Q: What does LDA give for a neutral lanthanum vacancy defect (site 1 of 2) in La₈Sn₅Te [I4̄, tetragonal] (supercell size: 28 atoms)?
A: The mean density of states in a window of roughly ±0.4 eV centred on EF is 0.708 states/eV per atom.

Task: estimate the r2SCAN result for As substituting for Sb in Au3Sb2 [R-3m] (1 in 14).
Answer: mean density of states in a window of roughly ±0.4 eV centred on EF 0.425 states/eV per atom

Task: estimate the HISS result for a strontium atom occupying an yttrium lattice site in B₂C₂Y [I4/mcm, tetragonal] (substitution level 1/8).
Answer: mean density of states in a window of roughly ±0.4 eV centred on EF 0.133 states/eV per atom

Task: estimate the BLYP result for NiP₂ [Pnnm, orthorhombic].
Answer: mean density of states in a window of roughly ±0.4 eV centred on EF 0.242 states/eV per atom

Task: estimate the HSE06 result for a neutral gold vacancy defect in Au₂Cu₃ [R3̄m, rhombohedral] (supercell size: 35 atoms).
Answer: mean density of states in a window of roughly ±0.4 eV centred on EF 0.222 states/eV per atom

Task: estimate the HSE06 result for a chlorine atom occupying a selenium lattice site (next to 5 Ag and 1 Te) in Ag₄Se₅Te [I4/m, tetragonal] (substitution level 1/15).
Answer: mean density of states in a window of roughly ±0.4 eV centred on EF 0.386 states/eV per atom

Q: What does r2SCAN give for a tellurium atom occupying an antimony lattice site in In₄N₂PSb [Amm2, orthorhombic] (substitution level 1/4)?
A: The mean density of states in a window of roughly ±0.4 eV centred on EF is 0.145 states/eV per atom.

Q: What does r2SCAN give for BaBi₃Pd₂ [R3̄m, rhombohedral]?
A: The mean density of states in a window of roughly ±0.4 eV centred on EF is 0.367 states/eV per atom.

In the lab, BCo2 (I4/mcm) shows an ordered moment of 0.81 μB (single crystal, for Co, magnetometry).
Q: What does r2SCAN give for BCo₂ [I4/mcm, tetragonal]?
A: The mean density of states in a window of roughly ±0.4 eV centred on EF is 0.688 states/eV per atom, the spin polarisation near the Fermi level is -61.52 % and the maximum atom-resolved spin moment is 1.386 μB.

Q: What does HSEsol+SOC give for Ca substituting for Ba in Ba2PdCuAl6 [R-3m] (1 in 8)?
A: The mean density of states in a window of roughly ±0.4 eV centred on EF is 0.232 states/eV per atom.

Q: What does MS1 give for a silicon atom occupying a carbon lattice site in CIn₂Y₆ [Fm3̄m, cubic] (substitution level 1/4)?
A: The mean density of states in a window of roughly ±0.4 eV centred on EF is 0.692 states/eV per atom.

Task: estimate the r2SCAN+D3(BJ)+SOC result for a zinc atom occupying a platinum lattice site in AgGaPdPt [P4mm, tetragonal] (25% Zn substitution).
Answer: mean density of states in a window of roughly ±0.4 eV centred on EF 0.304 states/eV per atom

Task: estimate the WC result for In₃MgSc₄ [Pmma, orthorhombic].
Answer: mean density of states in a window of roughly ±0.4 eV centred on EF 0.851 states/eV per atom

Q: What does HSE06 give for CuS₂Se₃Y₆ [C2/m, monoclinic]?
A: The mean density of states in a window of roughly ±0.4 eV centred on EF is 0.311 states/eV per atom.

Task: estimate the r2SCAN+rVV10+SOC result for a neutral Nb vacancy in NbRh7 [Fm-3m] (32-atom cell).
Answer: mean density of states in a window of roughly ±0.4 eV centred on EF 0.995 states/eV per atom

Task: estimate the TM result for an antimony atom occupying a sulfur lattice site in S₃Ti₂ [R3̄, rhombohedral] (substitution level 1/18).
Answer: mean density of states in a window of roughly ±0.4 eV centred on EF 0.635 states/eV per atom

Task: estimate the HSE12s result for a gallium atom occupying a silicon lattice site (next to 3 Co, 4 Hf, 1 Nb and 1 Si) in CoHfNbSi₂ [C2/m, monoclinic] (substitution level 1/12).
Answer: mean density of states in a window of roughly ±0.4 eV centred on EF 0.370 states/eV per atom

Q: What does r2SCAN+SOC give for GeInN₂Zr₄ [P6̄m2, hexagonal]?
A: The mean density of states in a window of roughly ±0.4 eV centred on EF is 0.421 states/eV per atom.

Q: What does r2SCAN give for an iron atom occupying a nickel lattice site (4-fold site) in As₄Ca₂CoNi₃ [C222, orthorhombic] (substitution level 1/9)?
A: The mean density of states in a window of roughly ±0.4 eV centred on EF is 0.424 states/eV per atom, the spin polarisation near the Fermi level is -10.53 %, the cell spin magnetic moment is 8.604 μB and the maximum atom-resolved spin moment is 3.007 μB.

Q: What does r2SCAN give for a copper atom occupying a manganese lattice site (next to 12 Ni) in Co₂FeMn₂Ni₇ [P4mm, tetragonal] (substitution level 1/8)?
A: The mean density of states in a window of roughly ±0.4 eV centred on EF is 0.733 states/eV per atom, the spin polarisation near the Fermi level is -50.06 %, the cell spin magnetic moment is 69.15 μB and the maximum atom-resolved spin moment is 3.615 μB.

Task: estimate the r2SCAN result for a neutral magnesium vacancy defect in BMg₂Ni₃ [R3̄m, rhombohedral] (supercell size: 24 atoms).
Answer: mean density of states in a window of roughly ±0.4 eV centred on EF 0.516 states/eV per atom

Q: What does r2SCAN+rVV10 give for a zinc atom occupying a nickel lattice site (5-fold site) in Ni₂Si₃Ti [I4/mmm, tetragonal] (substitution level 1/16)?
A: The mean density of states in a window of roughly ±0.4 eV centred on EF is 0.429 states/eV per atom.

Task: estimate the r2SCAN result for a neutral arsenic-on-bismuth antisite in AsBi₂Te [R3̄m, rhombohedral] (supercell size: 32 atoms) (remark: doubtful: the cell, or its vacuum, may be too small for this result).
Answer: mean density of states in a window of roughly ±0.4 eV centred on EF 0.373 states/eV per atom

Q: What does HSE06 give for a lanthanum atom occupying an yttrium lattice site (15-fold site) in AgY₅Zn₂ [Fmmm, orthorhombic] (substitution level 1/20)?
A: The mean density of states in a window of roughly ±0.4 eV centred on EF is 0.845 states/eV per atom.

Q: What does MS1 give for Hf₂N₄NbTi [I4̄m2, tetragonal]?
A: The mean density of states in a window of roughly ±0.4 eV centred on EF is 0.411 states/eV per atom.

Task: estimate the r2SCAN+D3(BJ)-ATM result for a sulfur atom occupying an oxygen lattice site in Al₂OZr₃ [P4₁32, cubic] (substitution level 1/4).
Answer: mean density of states in a window of roughly ±0.4 eV centred on EF 0.462 states/eV per atom

Q: What does r2SCAN give for a neutral rhodium vacancy defect (next to 7 Pt, 4 Rh and 1 Ta) in Pt₅Rh₆Ta [Cmmm, orthorhombic] (supercell size: 36 atoms)?
A: The mean density of states in a window of roughly ±0.4 eV centred on EF is 1.096 states/eV per atom.

Task: estimate the r2SCAN result for a neutral platinum-on-silver antisite (next to 4 Ag and 8 Pt) in Ag₃Pt₅ [Cmmm, orthorhombic] (supercell size: 32 atoms).
Answer: mean density of states in a window of roughly ±0.4 eV centred on EF 0.786 states/eV per atom

Task: estimate the LDA result for B substituting for C in Ge3SiC [C2/m] (1 in 6).
Answer: mean density of states in a window of roughly ±0.4 eV centred on EF 0.125 states/eV per atom

Q: What does HSE06 give for a neutral scandium vacancy defect in O₂ScSn [R3̄m, rhombohedral] (supercell size: 28 atoms)?
A: The mean density of states in a window of roughly ±0.4 eV centred on EF is 0.131 states/eV per atom.

Task: estimate the BLYP result for AlAu₂Sr₂ [Fdd2, orthorhombic].
Answer: mean density of states in a window of roughly ±0.4 eV centred on EF 0.579 states/eV per atom

Q: What does HSE03 give for a neutral Al-on-Zn antisite in Pt5ZnAl2 [Cmmm] (32-atom cell)?
A: The mean density of states in a window of roughly ±0.4 eV centred on EF is 0.152 states/eV per atom.